crystal; space group; case; lab value; method; remark; volume [Å^3/atom]
ordered Co₂In₀.₅Al₀.₅B₂; Cmmm; -; -; DFT-r2SCAN; -; 10
In₂GaP₂As; P3m1; -; -; DFT-PBE; -; 26
ScAlO3; R3; -; ScAlO3 (Pnma): volume = 9.30 Å³/atom (diffraction); DFT-PBE; -; 11
Sr₂TiPbO₆; P4/mmm; -; -; PET-OMAD-S (machine-learned potential); -; 13
SnTiO₂Se; Pmm2; -; -; vdW-DF-cx; -; 17
Ge5Si3; R3m; -; -; DFT-PBEsol; -; 22
ZnCdCuO3; P4mm; -; -; r²SCAN+rVV10; -; 12
HfV₂O₆; C222; -; -; PET-OMat-S (machine-learned potential); -; 21
Sr₂SeSO₂; Cm; -; -; DFT-PBEsol; doubtful: the cells may differ in a second way, such as a distortion that only some of them made, so their differences needn't come from the stated change; 21
In₂AlSb₂As; P3m1; (0001) in-plane biaxial strain of +1.2%; -; DFT-PBEsol; -; 31
CrTiCN; Cm; uniaxial [010] strain of +3.6%; -; PET-OMat-S (machine-learned potential); -; 10
tetragonal lanthanum oxychloride; -; -; volume = 19.46 Å³/atom (diffraction); DFT-PBE; -; 20
rock-salt RbBr; Fm-3m; at 3 GPa; RbBr (Fm-3m) at ambient pressure: volume = 40.65 Å³/atom (diffraction); MACE-MPA-0+D3(BJ) (machine-learned potential); -; 35
MgHgZn2S4; P3m1; -2.4% biaxial strain in the (0001) plane; -; PET-OMat-S (machine-learned potential); -; 22
HfPtS₄; P2/m; uniaxial [001] strain of -1.5%; -; PBE+D3(BJ); -; 20
ordered W₀.₅Mo₀.₅O₃; Pm; uniaxial [010] strain of -2.4%; -; rVV10; -; 13